{"compound": "delta-tungsten mononitride", "space_group": "#187", "system": "+1.5% biaxial strain parallel to (0001)", "method": "DFT (PBEsol)", "lattice constant a [Å]": 2.890, "lattice constant c [Å]": 2.845, "density [g/cm³]": 15.96, "mean distance to the nearest neighbour [Å]": 2.193, "shortest distance from N to its first shell of neighbours [Å]": 2.193, "longest distance from N to its first shell of neighbours [Å]": 2.193, "observed": "unstrained WN (delta, hexagonal, P-6m2): a = 2.893, c = 2.826 Å; unstrained WN (hexagonal, P-6m2): density 15940 kg/m³"}
{"compound": "trigonal In4SSeTe2", "space_group": "#156", "system": "[0001]–[1-100] shear strain: +4.5%", "method": "PBE+D3(BJ)", "remark": "doubtful: the gap is so narrow that the bands may be crossed or inverted", "calculated band gap [eV]": 0.1}
{"compound": "antifluorite Li2Te", "space_group": "Fm-3m", "system": "at 1 GPa", "method": "DFT (PBE)", "volume [Å³ per atom]": 23, "observed": "Li2Te (Fm-3m) at ambient pressure: volume 22.93 Å³/atom (diffraction)"}
{"compound": "trigonal HgSe3Sn2", "space_group": "#164", "method": "optB86b-vdW", "remark": "doubtful: it includes the strain energy of another functional's geometry", "formation energy [eV per atom]": -0.2}
{"compound": "MgZn3S2Se2", "space_group": "P3m1", "method": "PBE+D3", "volume [Å³ per atom]": 22}
{"compound": "S8Sn2TiZr", "system": "atomically thin sheet", "method": "DFT (PBE)", "electron affinity [eV]": 6.3}
{"compound": "orthorhombic Al4CuRu", "space_group": "#65", "system": "-1% biaxial strain parallel to (100)", "method": "r2SCAN meta-GGA", "lattice constant a [Å]": 4.442, "lattice constant b [Å]": 8.384, "lattice constant c [Å]": 4.418, "density [g/cm³]": 5.501, "mean distance to the nearest neighbour [Å]": 2.572, "shortest distance from Al to its first shell of neighbours [Å]": 2.559}
{"compound": "GdVO4", "space_group": "I41/amd", "system": "+2% biaxial strain in the (110) plane", "method": "DFT (PBE)", "lattice constant a [Å]": 7.255, "lattice constant c [Å]": 6.505, "density [g/cm³]": 5.285, "mean distance to the nearest neighbour [Å]": 1.834, "shortest distance from V to its first shell of neighbours [Å]": 1.729, "longest distance from V to its first shell of neighbours [Å]": 1.729, "observed": "unstrained GdVO4 (I41/amd): a = 7.223, c = 6.374 Å (293 K, diffraction); unstrained GdVO4 (zircon, I41/amd): density 5.48 g/cm³ (single crystal)"}
{"compound": "hexagonal AlBN2", "space_group": "#187", "method": "rev-vdW-DF2", "electron effective mass [electron masses]": 0.67}
{"compound": "InGaAlP3", "space_group": "Imm2", "system": "on the lattice of InGaAlAs3", "method": "DFT (PBE)", "mean distance to the nearest neighbour [Å]": 2.523, "mean distance from the P site to its 4 nearest neighbours [Å]": 2.551}
{"compound": "orthorhombic Al8MoTi3", "space_group": "#38", "system": "-0.75% uniaxial deformation along [100]", "method": "r2SCAN meta-GGA", "lattice constant a [Å]": 7.829, "lattice constant b [Å]": 3.898, "lattice constant c [Å]": 12.13, "density [g/cm³]": 4.088, "mean distance to the nearest neighbour [Å]": 2.691, "shortest distance from Ti to its first shell of neighbours [Å]": 2.692}
{"compound": "orthorhombic GeHf2O8Ti", "space_group": "#21", "method": "r2SCAN meta-GGA", "remark": "doubtful: it includes the strain energy of another functional's geometry", "formation energy [eV per atom]": -3.1}
{"compound": "monoclinic cupric fluoride", "space_group": "#14", "method": "DFT-LDA", "remark": "not the ground state; doubtful", "density of states within about 0.2 eV of the Fermi level [states/eV per atom]": 0.446, "spin polarisation near the Fermi level [%]": -49.68}
{"compound": "monoclinic HfO6Pb2Ru", "space_group": "#12", "method": "HSEsol", "magnetic moment [μB per atom]": 0.2}
{"compound": "monoclinic PtS4V", "space_group": "#10", "system": "at 1 GPa", "method": "DFT (PBE)", "magnetic moment [μB per atom]": 0.2}
{"compound": "orthorhombic tantalum(V) oxide", "space_group": "#65", "system": "+1% biaxial strain parallel to (100)", "method": "RPBE", "calculated band gap [eV]": 2.1, "observed": "unstrained Ta2O5 (phase not stated): band gap 3.9 eV"}